DFT results

* GaPdSc (001) (Pnma), slab thickness = 15.0 Å: r2SCAN+SOC electron work function 4.49 eV
* HfNb2Se6, sheet: optB88-vdW electron work function 5.34 eV
* AlCa4Zn (110) (P4/mmm), slab thickness = 13.0 Å: LDA electron work function 3.19 eV
* SiY3, (010) thin film, ≈14 Å thick, Y → Lu substitution at the outermost Y sites: PBEsol electron work function 3.16 eV
* AsCu2SSe2 (010) (Cmc21), slab thickness = 11.0 Å: HSE06 electron work function 5.91 eV
* CuSc5Zn4 (101) (P4/mmm), slab thickness = 9.6 Å: HSE06 electron work function 3.53 eV
* TiAu2Zn2 (Cmcm), (001) surface, 8.6 Å film: rev-vdW-DF2 electron work function 4.67 eV
* AgY5 (110) (P4/mmm), slab thickness = 5.0 Å: HSEsol electron work function 2.75 eV
* ScPt3Ga3 (R-3), (0001) surface, 11.7 Å film: r2SCAN+rVV10 electron work function 3.02 eV
* MgMnAu2 (Fm-3m), (110) surface, 4.5 Å film: r2SCAN+rVV10 electron work function 4.10 eV
* Au2Bi3 (0001) (P63/mmc), slab thickness = 6.7 Å: PBEsol electron work function 4.33 eV
* CaPtP (P-6m2), (11-20) surface, 10.0 Å film: v2-sregTM electron work function 4.09 eV
* Cs2F4V (001) (I4/mmm), slab thickness = 7.3 Å: PBEsol (remark: not the ground state; doubtful) electron work function 1.28 eV
* AlNbRh2, (110) thin film, ≈8 Å thick, Al → Cd substitution at the outermost Al sites: r2SCAN electron work function 4.50 eV
* AgCuOTe (100) (P4/nmm), slab thickness = 7.5 Å: PBEsol (remark: doubtful: this method may have relaxed the cell to another structure than the given one) electron work function 5.03 eV
* Ru (R-3m), (0001) surface, 17.1 Å film: PBEsol electron work function 5.13 eV [lab value: Ru (P63/mmc): work function = 5.4 eV ((0001) face)]
* Al2Pt3ZnZr3, (010) thin film, t_film ≈ 12 Å, surface ∥ parent {10-10}_hex: r2SCAN electron work function 3.99 eV
* Ir4Ni5 (110) (I4/mmm), slab thickness = 16.5 Å: r2SCAN+rVV10 electron work function 5.32 eV
* AuInSb (P3m1), (11-20) surface, 8.1 Å film: LDA (remark: doubtful) electron work function 4.60 eV
* Hf2CoNi6, (001) film, about 12 Å thick (on the ordered crystal's own axes), with Pd for the outermost Ni: HSE06 (remark: doubtful) electron work function 4.64 eV
* MoN3W2 (11-20) (P-6m2), slab thickness = 5.7 Å: PBEsol electron work function 4.51 eV
* CoFeMn2 (100) (I-4m2), slab thickness = 3.5 Å: HSE06 electron work function 3.37 eV
* Ti2Si (P63/mmc), (10-10) surface, 15.2 Å film: r2SCAN+rVV10 electron work function 4.26 eV
* β-CNb2 (10-10), slab thickness = 20.2 Å: HSE06 electron work function 3.48 eV
* ZnIn2S4 (P63mc), sheet, 1 layer: r2SCAN+D3(BJ) (remark: doubtful) electron work function 6.57 eV
* Ti6C2N (P42/mnm), (100) surface, 5.0 Å film: HSE06 electron work function 2.94 eV
* AuCuIn4 (101) (P4/mmm), slab thickness = 7.4 Å: HSE06 electron work function 3.92 eV
* KSrBi (P63/mmc), (10-10) surface, 15.3 Å film: WC electron work function 3.02 eV
* NbPdTa (100) (P4/nmm), slab thickness = 6.5 Å: WC electron work function 3.60 eV
* YMn2Ge2 (I4/mmm), (100) surface, 7.8 Å film: r2SCAN (remark: doubtful) electron work function 4.32 eV
* Br4Cl2RuTl2 (110) (C2/m), slab thickness = 17.0 Å: PBEsol electron work function 5.84 eV
* Mo4NiTa5 (110) (P4/mmm), slab thickness = 9.0 Å: HSE12s electron work function 4.73 eV